Computed values

crystal  space group  system  experiment  theory  result
Pt5AuP  P4/mmm  -  -  PBEsol  elastic constant C33 341.0 GPa; elastic constant C44 48.34 GPa; Poisson's ratio (Hill average) 0.388; longitudinal speed of sound in a polycrystal 4.188 km/s; transverse speed of sound in a polycrystal 1.792 km/s; elastic Debye temperature 242.8 K
La₂CdZnP₂O₂  P4̄m2, No. 115  -  -  BEEF-vdW  shear modulus (Hill average) 34.01 GPa; Young's modulus (Hill average) 87.13 GPa; elastic constant C11 150.8 GPa; elastic constant C12 39.84 GPa; elastic constant C13 37.00 GPa
In₅AlGa₂PAs₇  Pm, No. 6  ε_biax = -3% in the (100) plane  -  evGW@r2SCAN  calculated smallest direct gap 0.895 eV
NbRuMo₆  P4/mmm, No. 123  -  -  HSE06  calculated band gap 0.00 eV
Ir₃WO₈  Immm, No. 71  -  -  PBEsol  formation energy -1.16 eV/atom
LaGa₂  Fd3̄m, No. 227  -  LaGa2 (P6/mmm): volume 23.79 Å³/atom (diffraction)  HSE06  volume 21.8 Å³/atom
TiTcNiAl  F-43m  -  -  WC  volume 13.3 Å³/atom
SrB₂PtO₆  R3̄, No. 148  ε_biax = -2.4% in the (0001) plane  -  HSE06  strain normal to the (0001) plane 3.119 %
SnB₂ZrO₆  R3̄, No. 148  -  -  PBEsol  calculated smallest direct gap 3.363 eV
chalcopyrite-type CuPN₂  -  -0.8% [001] uniaxial strain  -  WC  electron effective mass 0.40 m_e
MgIn₂SiN₄  I4̄2m, No. 121  ε_biax = +2.4% in the (001) plane  -  HSE12  calculated band gap 2.70 eV
Li₂MoF₆  P312, No. 149  ε_biax = -1% in the (0001) plane  -  LDA  density of states within about 0.2 eV of the Fermi level 0.859 states/eV per atom; spin polarisation near the Fermi level 100 %; largest spin moment on one atom 1.612 μB
CaMg₅Se₆  C2/m, No. 12  ε_biax = +0.8% in the (100) plane  -  WC  volume 21.7 Å³/atom
KAgO₂  Pmmm, No. 47  -3% (001) biaxial strain, out-of-plane dimension fixed  -  HSE12  calculated smallest direct gap 3.485 eV
Nb₅Ga₂C₃  R3̄m, No. 166  -  -  r2SCAN  density of states within about 0.2 eV of the Fermi level 0.315 states/eV per atom
Mg₃S₂Te  P3̄m1, No. 164  -  -  evGW0@r2SCAN  calculated band gap 1.46 eV